Calculated properties

DFT-PBEsol predicts that Ti3Cu2In3 [P-62m] has a lattice constant a of 7.133 Å, a lattice constant c of 3.059 Å, a density of 7.578 g/cm³, a mean distance to the nearest neighbour of 2.688 Å, a shortest distance from Ti to its first shell of neighbours of 2.646 Å and a longest distance from Ti to its first shell of neighbours of 3.059 Å.
HSE06+D3 predicts that C2Cl4N3P [Cmcm] (-0.75% biaxial strain in the (010) plane) has a lattice constant a of 7.235 Å, a lattice constant b of 12.93 Å, a lattice constant c of 8.701 Å, a density of 1.948 g/cm³, a mean distance to the nearest neighbour of 1.553 Å and a shortest distance from C to its first shell of neighbours of 1.306 Å.
DFT-r2SCAN gives tetragonal YbGa2Al2 [I4/mmm, tetragonal] (remark: doubtful: two programs disagree under PBEsol) a lattice constant a of 4.190 Å and a lattice constant c of 10.90 Å.
DFT-r2SCAN predicts that orthorhombic MgAg3 [Pmmn, orthorhombic] has a lattice constant a of 4.770 Å, a lattice constant b of 5.808 Å, a lattice constant c of 5.033 Å, a density of 8.286 g/cm³ and a mean distance to the nearest neighbour of 2.894 Å.
DFT-r2SCAN gives monoclinic MgVF6 [C2/m, monoclinic] (+2% (100) biaxial strain) a lattice constant a of 17.14 Å, a lattice constant b of 5.556 Å, a lattice constant c of 7.648 Å, a density of 2.884 g/cm³, a mean distance to the nearest neighbour of 1.827 Å and a shortest distance from F to its first shell of neighbours of 1.758 Å.
DFT-r2SCAN predicts that Al2TiO5 [Pnnm] has a lattice constant a of 7.827 Å, a lattice constant b of 8.206 Å, a lattice constant c of 5.823 Å, a density of 3.229 g/cm³, a mean distance to the nearest neighbour of 1.826 Å and a shortest distance from Ti to its first shell of neighbours of 1.781 Å. In experiments on Al2TiO5 (Cmcm), the density is 3.7 g/cm³.
r2SCAN+D3(BJ) predicts that triclinic C4H4TlI3N2 [P-1, triclinic] (at 4 GPa) has a lattice constant a of 6.759 Å, a lattice constant b of 8.785 Å, a lattice constant c of 8.960 Å, a density of 4.819 g/cm³, a mean distance to the nearest neighbour of 1.566 Å and a shortest distance from N to its first shell of neighbours of 1.323 Å.
DFT-HSE06 gives PbHg3SSe3 [P3m1] (-3% biaxial strain in the (0001) plane) a lattice constant a of 4.211 Å, a lattice constant c of 15.53 Å, a density of 7.504 g/cm³, a mean distance to the nearest neighbour of 2.644 Å, a shortest distance from Pb to its first shell of neighbours of 2.859 Å and a longest distance from Pb to its first shell of neighbours of 3.120 Å.
rVV10 predicts that triclinic C5H16N2O10P2 [P-1, triclinic] (at 0.5 GPa) has a lattice constant a of 6.803 Å, a lattice constant b of 9.453 Å, a lattice constant c of 10.45 Å, a density of 1.814 g/cm³, a mean distance to the nearest neighbour of 1.144 Å and a shortest distance from O to its first shell of neighbours of 0.981 Å.
DFT-PBEsol predicts that Ni3In [P63/mmc] has a lattice constant a of 5.266 Å, a lattice constant c of 4.165 Å, a density of 9.659 g/cm³, a mean distance to the nearest neighbour of 2.513 Å, a shortest distance from Ni to its first shell of neighbours of 2.473 Å and a longest distance from Ni to its first shell of neighbours of 2.794 Å. In the lab, it shows a = 5.32 Å (Ni3Sn type).
DFT-HSE06 predicts that orthorhombic K2CdSiTe4 [Fmm2, orthorhombic] (+0.75% (010) biaxial strain) has a lattice constant a of 12.32 Å, a lattice constant b of 12.28 Å, a lattice constant c of 21.68 Å, a density of 4.430 g/cm³, a mean distance to the nearest neighbour of 2.861 Å and a shortest distance from K to its first shell of neighbours of 3.561 Å.
DFT-HSE06 gives chalcopyrite AgInSe2 [I-42d, tetragonal] (+1.6% [001] uniaxial strain) a lattice constant a of 6.124 Å, a lattice constant c of 12.09 Å, a density of 5.578 g/cm³, a mean distance to the nearest neighbour of 2.624 Å, a shortest distance from Se to its first shell of neighbours of 2.607 Å and a longest distance from Se to its first shell of neighbours of 2.674 Å. Experimentally, unstrained AgInSe2 (I-42d) has a = 6.09, c = 11.69 Å (experiment). Experimentally, unstrained AgInSe2 (chalcopyrite, I-42d) has a density of 5.81 g/cm³ (X-ray).
DFT-r2SCAN gives rhombohedral Hf2NbMo3 [R-3m, rhombohedral] (-1% (0001) biaxial strain) a lattice constant a of 5.297 Å, a lattice constant c of 13.46 Å, a density of 11.24 g/cm³, a mean distance to the nearest neighbour of 2.814 Å, a shortest distance from Nb to its first shell of neighbours of 2.715 Å and a longest distance from Nb to its first shell of neighbours of 2.715 Å.
DFT-HSE06 predicts that LaYO3 [R-3] has a lattice constant a of 5.966 Å, a lattice constant c of 15.54 Å, a density of 5.737 g/cm³, a mean distance to the nearest neighbour of 2.276 Å, a shortest distance from Y to its first shell of neighbours of 2.255 Å and a longest distance from Y to its first shell of neighbours of 2.332 Å.
DFT-r2SCAN gives orthorhombic BiNbO4 [Cmc21, orthorhombic] (+2% [010] uniaxial strain) a lattice constant a of 3.905 Å, a lattice constant b of 15.39 Å, a lattice constant c of 5.631 Å, a density of 7.179 g/cm³, a mean distance to the nearest neighbour of 2.018 Å and a shortest distance from Nb to its first shell of neighbours of 1.850 Å. Experiment gives unstrained BiNbO4 (phase not stated) a density of 7.297 g/cm³ (from XRD lattice parameters).
DFT-r2SCAN gives orthorhombic Ge2Si2C [Imm2, orthorhombic] (-1.2% (100) biaxial strain) a lattice constant a of 3.630 Å, a lattice constant b of 3.591 Å, a lattice constant c of 25.61 Å, a density of 4.246 g/cm³, a mean distance to the nearest neighbour of 2.159 Å and a shortest distance from Si to its first shell of neighbours of 2.035 Å.
DFT-r2SCAN predicts that orthorhombic PdAgCuS4 [Imma, orthorhombic] (at 6 GPa) has a lattice constant a of 6.539 Å, a lattice constant b of 6.947 Å, a lattice constant c of 10.79 Å, a density of 5.506 g/cm³, a mean distance to the nearest neighbour of 2.317 Å and a shortest distance from Ag to its first shell of neighbours of 2.378 Å.
DFT-r2SCAN predicts that ilmenite ZnSnO3 (-0.5% [0001] uniaxial strain) has a lattice constant a of 5.316 Å, a lattice constant c of 14.01 Å, a density of 6.746 g/cm³, a mean distance to the nearest neighbour of 2.033 Å, a shortest distance from Zn to its first shell of neighbours of 2.031 Å and a longest distance from Zn to its first shell of neighbours of 2.291 Å. In the lab, unstrained ZnSnO3 (R-3) shows a = 5.284, c = 14.091 Å (powder, X-ray diffraction).
DFT-r2SCAN gives CoNi3Ge2 [P4mm] (+0.8% biaxial strain in the (001) plane) a lattice constant a of 3.478 Å, a lattice constant c of 5.969 Å, a density of 8.743 g/cm³, a mean distance to the nearest neighbour of 2.310 Å, a shortest distance from Co to its first shell of neighbours of 2.279 Å and a longest distance from Co to its first shell of neighbours of 2.721 Å.
DFT-PBEsol gives FeS [P-6m2] (at 12 GPa) (remark: not the ground state) a lattice constant a of 3.074 Å, a lattice constant c of 2.865 Å, a density of 6.226 g/cm³, a mean distance to the nearest neighbour of 2.281 Å, a shortest distance from Fe to its first shell of neighbours of 2.281 Å and a longest distance from Fe to its first shell of neighbours of 2.281 Å. As measured, FeS (troilite, P-62c) at ambient pressure has a density of 4.839 g/cm³ (X-ray density).
DFT-r2SCAN gives Al3Cu4 [I4/mmm] (-1% uniaxial strain along [001]) a lattice constant a of 3.113 Å, a lattice constant c of 18.44 Å, a density of 6.226 g/cm³, a mean distance to the nearest neighbour of 2.513 Å, a shortest distance from Al to its first shell of neighbours of 2.499 Å and a longest distance from Al to its first shell of neighbours of 3.113 Å. Measurements on unstrained Al3Cu4 (ζ) find a density of 5.6 g/cm³.
DFT-r2SCAN gives rhombohedral Mg2RhAl3 [R-3m, rhombohedral] (at 10 GPa) a lattice constant a of 5.110 Å, a lattice constant c of 12.18 Å, a density of 4.205 g/cm³, a mean distance to the nearest neighbour of 2.641 Å, a shortest distance from Al to its first shell of neighbours of 2.509 Å and a longest distance from Al to its first shell of neighbours of 2.991 Å.
DFT-r2SCAN gives tetragonal SrCu2O2 [I41/amd, tetragonal] (+1% (001) biaxial strain) a lattice constant a of 5.511 Å, a lattice constant c of 9.777 Å, a density of 5.519 g/cm³, a mean distance to the nearest neighbour of 1.961 Å, a shortest distance from Sr to its first shell of neighbours of 2.447 Å and a longest distance from Sr to its first shell of neighbours of 2.755 Å. In the lab, unstrained SrCu2O2 (I41/amd) shows a = 5.48, c = 9.82 Å and a density of 5.51 g/cm³ (single crystal, direct density measurement).
r2SCAN+D3(BJ) predicts that orthorhombic C4H11NO2Te [Pmn21, orthorhombic] (at 6 GPa) has a lattice constant a of 7.858 Å, a lattice constant b of 6.539 Å, a lattice constant c of 5.284 Å, a density of 2.847 g/cm³, a mean distance to the nearest neighbour of 1.211 Å and a shortest distance from H to its first shell of neighbours of 1.026 Å.